Computed values

r²SCAN+rVV10 run on Cl6ErNa3 (space group P-3c1) finished: volume = 24.8 Å³ per atom; vs observed: Cl6ErNa3 (P21/c): volume = 25.21 Å³/atom (diffraction)
r²SCAN+rVV10 run on CsLiCdS2 (space group I-4m2) finished: volume = 25.2 Å³ per atom
r²SCAN run on S3Zn (space group P-421m) finished: volume = 26.1 Å³ per atom
r²SCAN run on Li2(OH)I (space group Pnma) finished: volume = 19.1 Å³ per atom; vs observed: volume = 19.12 Å³/atom (diffraction)
r²SCAN run on As2NpPu (space group R-3m) finished: volume = 26.4 Å³ per atom
r²SCAN run on PdF4 (space group I41md) finished: volume = 12.6 Å³ per atom; vs observed: PdF4 (Fdd2): volume = 12.57 Å³/atom (diffraction)
r²SCAN+rVV10 run on KSiHS (space group C2/m) finished: volume = 20.3 Å³ per atom
r²SCAN+rVV10 run on SeTe2Zr (space group P21/m) finished: volume = 28.0 Å³ per atom
r²SCAN run on BaGa2H2 (space group P-3m1) finished: volume = 17.5 Å³ per atom; vs observed: volume = 17.40 Å³/atom (diffraction)
r²SCAN run on RhTh2 (space group I4/mcm) finished: volume = 25.7 Å³ per atom
r²SCAN run on Y3ScO6 (space group R-3) finished: volume = 14.1 Å³ per atom
PBEsol run on BiLaZr (space group I4/mmm) finished: volume = 28.3 Å³ per atom
r²SCAN run on Cl2Hg3Te2 (space group I213) finished: volume = 30.2 Å³ per atom; vs observed: volume = 29.01 Å³/atom (diffraction)
PBE run on CsCl-type ruthenium monosilicide finished: volume = 12.7 Å³ per atom
r²SCAN run on Al6CaHTb (space group Amm2), nonmagnetic calculation finished: volume = 18.0 Å³ per atom
r²SCAN run on AsO6TeTl (space group P312) finished: volume = 15.5 Å³ per atom
r²SCAN run on Bi2PPt6 (space group I4/mmm) finished: volume = 18.1 Å³ per atom
r²SCAN run on Au2OZr5 (space group I4/mmm) finished: volume = 18.7 Å³ per atom
r²SCAN+rVV10 run on B2 YRh (space group Pm-3m) finished: volume = 19.7 Å³ per atom; vs observed: volume = 19.77 Å³/atom (diffraction)
r²SCAN run on Ba2InPd2 (space group Immm) finished: volume = 28.4 Å³ per atom
r²SCAN+rVV10 run on AcAlN2 (space group Cmce) finished: volume = 15.1 Å³ per atom
r²SCAN+rVV10 run on Rh3Si2Te4 (space group Pbca) finished: volume = 20.2 Å³ per atom
r²SCAN run on gold (space group P63/mmc) finished: volume = 17.5 Å³ per atom; vs observed: Au (Fm-3m): volume = 16.88 Å³/atom (293 K, diffraction)
r²SCAN run on CuMo6S8 (space group P1) finished: volume = 17.9 Å³ per atom